Calculated properties

rock-salt LiCl / PET-MAD-S 1.6 (machine-learned potential) / shear modulus (VRH average): 22.96 GPa / Young's modulus (Voigt–Reuss–Hill average): 56.57 GPa / elastic modulus C11: 61.71 GPa / elastic modulus C12: 21.91 GPa / elastic modulus C44: 25.26 GPa / Voigt-Reuss-Hill Poisson ratio ν_VRH: 0.232 [measured: shear modulus = 19.3 GPa, Young's modulus = 47.97 GPa (NaCl structure, polycrystal, 298 K, Voigt-Reuss-Hill average of single-crystal constants, from single-crystal elastic constants), C11 = 49.3 GPa (cubic, 298 K), C12 = 23.1 GPa (single crystal, 295 K), C44 = 24.6 GPa (NaCl structure, single crystal, 298 K, adiabatic, ultrasonic), Poisson's ratio = 0.245 (298 K)]
Ga₂Al₃As₃Sb₂ (R3m) / MACE-MPA-0 (machine-learned potential) / shear modulus (VRH average): 27.94 GPa / Young's modulus (Voigt–Reuss–Hill average): 72.67 GPa / elastic modulus C11: 103.2 GPa / elastic modulus C12: 39.84 GPa / elastic modulus C13: 35.48 GPa / elastic modulus C33: 119.2 GPa
Ti2MnIr (P4/mmm) / DFT-PBE / shear modulus (VRH average): 100.5 GPa / Young's modulus (Voigt–Reuss–Hill average): 260.2 GPa / elastic modulus C11: 388.7 GPa / elastic modulus C12: 116.0 GPa / elastic modulus C13: 125.0 GPa / elastic modulus C33: 392.6 GPa
Ti4CN3 (Pmmm) / GFN1-xTB (tight binding) / shear modulus (VRH average): 112.2 GPa / Young's modulus (Voigt–Reuss–Hill average): 291.5 GPa
Sr₂ScNbO₆ (P4/mmm) / MACE-MPA-0 (machine-learned potential) / shear modulus (VRH average): 89.24 GPa / Young's modulus (Voigt–Reuss–Hill average): 222.5 GPa / elastic modulus C11: 260.9 GPa / elastic modulus C12: 101.8 GPa / elastic modulus C13: 74.13 GPa / elastic modulus C33: 295.1 GPa
Na₂AgBiSb₂ (P-4m2) / PET-MAD-S 1.6 (machine-learned potential) (remark: doubtful: it relaxed to a cell whose proportions differ from the given one's by over 8%) / shear modulus (VRH average): 4.30 GPa / Young's modulus (Voigt–Reuss–Hill average): 12.17 GPa / elastic modulus C11: 27.59 GPa / elastic modulus C12: 18.41 GPa / elastic modulus C13: 27.03 GPa / elastic modulus C33: 38.91 GPa
NaMgSb (P4/nmm), in the NaMgBi lattice / DFT-PBEsol / shear modulus (VRH average): 14.40 GPa / Young's modulus (Voigt–Reuss–Hill average): 35.72 GPa / elastic modulus C11: 56.57 GPa / elastic modulus C12: 2.91 GPa / elastic modulus C13: 11.29 GPa
ScGa₂AlO₆ (R3) / DFT-PBEsol / shear modulus (VRH average): 94.62 GPa / Young's modulus (Voigt–Reuss–Hill average): 246.5 GPa / elastic modulus C11: 370.6 GPa / elastic modulus C12: 173.3 GPa / elastic modulus C13: 121.8 GPa